DFT-PBEsol gives Ca6Cd2N (space group Fm-3m) (-0.5% isotropic strain within the (111) plane) a cell volume per atom of 27.4 Å3/atom.
DFT-HSE06 gives chalcopyrite silver gallium telluride (uniaxially strained by -1% along [110]) a cell volume per atom of 30.7 Å3/atom. Measurements on unstrained AgGaTe2 (I-42d) find a volume of 29.51 Å³/atom (diffraction).
DFT-r2SCAN predicts that Mg3PbSe2Te2 (space group Fmm2) has an electron effective mass m* of 0.55 m0.
DFT-HSE06 predicts that V2CoIrSi2 (space group P-4m2) (-1% uniaxial strain along [110]) has a computed band gap of 1.15 eV.
DFT-r2SCAN predicts that HfO2 (space group P42/nmc) (+0.8% uniaxial strain along [110]) (remark: doubtful) has a reciprocal of the direction-averaged inverse hole effective mass of 1.567 m0.
DFT-PBEsol predicts that LaMn7O12 (space group Im-3) has a magnetic moment per atom of 1.37 Bohr magnetons per atom. In the lab, LaMn7O12 (C2/m) shows a net moment of 0.2 μB/atom (a remanent moment, at a low temperature, by magnetisation measurements, on a polycrystal).
DFT-r2SCAN predicts that Ba4Hf3O10 (space group I4/mmm) (-3% uniaxial strain along [001], other dimensions held) (remark: doubtful) has a reciprocal of the direction-averaged inverse hole effective mass of 1.499 m0.
DFT-HSE06 gives CsCl-type lead(II) telluride (under 1.5 GPa) a computed band gap of 0.00 eV. Measurements on PbTe (rock-salt, Fm-3m) at ambient pressure find a band gap of 0.3 eV.
r²SCAN-L gives ScNaV2O7 (space group C2) a computed band gap of 3.16 eV.
DFT (LDA) gives LaMnAl6 (space group P4/mmm) (without spin polarization) a density of electronic states g(E) within roughly 0.4 eV on either side of the Fermi level of 0.774 states/eV per atom and a total energy relative to the ferromagnetically initialized calculation of 64.03 meV per Mn atom.
PET-MAD-S 1.6 (machine-learned potential) gives Be3Hg2S3Te2 (space group I-4m2) an elastic constant C44 of 32.93 GPa, a VRH Poisson's ratio of 0.311, a longitudinal sound velocity vl (polycrystalline) of 4.102 km/s, a S-wave velocity of the polycrystalline material of 2.146 km/s and an elastic-constant Debye temperature TD of 256.1 K.
MS1 predicts that gallium antimonide (space group Pa-3) has a computed band gap of 0.00 eV. When GaSb (F-43m) is measured, the band gap is 0.68 eV (300 K).
SevenNet-l3i5 (machine-learned potential) gives Ga2B3N3P2 (space group I-4m2) (under 6 GPa) a cell volume per atom of 9.5 Å3/atom.
SCAN0 predicts that PbHfSe3 (space group Amm2) has a computed band gap of 1.62 eV.
GW (G₀W₀@HSE06) predicts that germanium tetrahydride (space group C2/c) (under 2 GPa) has a computed band gap of 7.96 eV.
rVV10 gives NbMo3SSe7 (space group P3m1) a cell volume per atom of 21.3 Å3/atom.
DFT-PBEsol gives Sr2Au2Bi (space group Immm) (remark: doubtful) an energy difference ΔE with respect to the Cmmm phase of 49.08 meV per atom.
r²SCAN0 gives Cu6V2S4TeSe3 (space group Cm) (-0.5% isotropic strain within the (001) plane) a computed band gap of 2.45 eV.
DFT-r2SCAN predicts that CdAuSb (space group P63mc) has a density of electronic states g(E) within roughly 0.2 eV on either side of the Fermi level of 0.326 states/eV per atom.
DFT-r2SCAN predicts that ZrW2 (space group P63/mmc) (on the lattice of TiW2) has a density of electronic states g(E) within roughly 0.4 eV on either side of the Fermi level of 0.504 states/eV per atom, a polycrystalline shear modulus in the Voigt-Reuss-Hill approximation of 102.2 GPa, a Young's modulus (Voigt–Reuss–Hill average) of 274.7 GPa, an elastic constant C11 of 455.2 GPa, an elastic constant C12 of 218.4 GPa and an elastic constant C13 of 213.6 GPa.
WC predicts that CsKCa2P2 (space group P4mm) has a reciprocal of the direction-averaged inverse hole effective mass of 0.758 m0.
EV93 predicts that Cu5Fe (space group Cmmm) has a density of electronic states g(E) within roughly 0.2 eV on either side of the Fermi level of 0.676 states/eV per atom, a spin polarisation near the Fermi level of -56.66 % and a maximum site-projected spin moment of 2.825 Bohr magnetons.
PBEsol+SOC predicts that UPd2Ge2 (space group I4/mmm) has a magnetic moment per atom of 0.00 Bohr magnetons per atom.
WC gives LiScRhPt (space group F-43m) (on the lattice of MgScRhPt) a computed band gap of 0.00 eV.